Computed values

Task: estimate the GFN1-xTB (tight binding) result for h-boron nitride (space group P6_3/mmc) (ε_biax = +2% in the (0001) plane).
Answer: volume 9 Å³/atom
Measurements on unstrained BN (P63/mmc) find a volume of 9.04 Å³/atom (diffraction).

Q: What does rSCAN give for CuAl2-type chromium diantimonide (space group I4/mcm) (antiferromagnetic order between adjacent (001) planes)?
A: The net magnetic moment is 0.0 μB/atom.
Experimentally, CrSb2 (I4/mcm) has a saturation moment per atom of 0.4 μB (saturation moment).

Task: estimate the vdW-DF-C09 result for an ultrathin sheet of WSSe (+4% uniaxial strain along the shortest lattice vector).
Answer: electron affinity 4.0 eV

Task: estimate the DFT-PBEsol result for Cs2CdSeSO6 (space group R3m) (remark: doubtful).
Answer: hole mass (harmonic mean over directions) 6.469 m_e

Q: What does PBEsol+SOC give for Nb4CN3 (space group Pm-3m)?
A: The density of states within about 0.2 eV of the Fermi level is 0.475 states/eV per atom.

Q: What does DFT (r2SCAN) give for TiSiN2O (space group P2_1)?
A: The shortest distance from Si to its first shell of neighbours is 1.635 Å and the longest distance from Si to its first shell of neighbours is 1.734 Å.

Task: estimate the DFT (LDA) result for tin disulfide (SnS2) (space group I-42d).
Answer: lattice constant a 5.377 Å, lattice constant c 10.44 Å, density 4.023 g/cm³, mean distance to the nearest neighbour 2.401 Å, shortest distance from Sn to its first shell of neighbours 2.401 Å and longest distance from Sn to its first shell of neighbours 2.401 Å
In experiments on SnS2 (hexagonal, P-3m1), the density is 4.5 g/cm³.

Q: What does Stillinger-Weber (force field) give for Zn7S4Se3 (space group R3m) (R3m site ordering, fraction of unlike pairs = 43%)?
A: The energy relative to the R3m order with 29% unlike pairs is 1.197 meV/atom.

Q: What does RPBE give for Fe7Co4Ni3 (space group Pm) (remark: doubtful: it includes the strain energy of another functional's geometry)?
A: The formation energy is 0.0 eV/atom.

Task: estimate the DFT-PBE result for tetragonal perovskite barium titanate (ε_biax = +2% in the (110) plane).
Answer: lattice constant a 4.019 Å, lattice constant c 4.312 Å, density 5.563 g/cm³, mean distance to the nearest neighbour 2.093 Å, shortest distance from Ba to its first shell of neighbours 2.814 Å and longest distance from Ba to its first shell of neighbours 3.066 Å
Experiment gives unstrained BaTiO3 (tetragonal, P4mm) a = 3.995, c = 4.034 Å (phase stable 278-393 K) and a density of 6.01 g/cm³ (single crystal).

Task: estimate the PBE+D3(BJ) result for TaMoS4 (space group P-6m2) ([1-100]–[11-20] shear strain: +1.5%).
Answer: mean distance to the nearest neighbour 2.427 Å, shortest distance from Mo to its first shell of neighbours 2.409 Å and longest distance from Mo to its first shell of neighbours 2.421 Å

Task: estimate the DFT-PBE result for ordered Sn0.375Si0.125Ge0.5 (space group Amm2) (-0.8% uniaxial deformation along [001]).
Answer: density of states within about 0.2 eV of the Fermi level 0.093 states/eV per atom, energy relative to the unstrained cell 0.341 meV/atom and uniaxial stress, positive in tension -0.473 GPa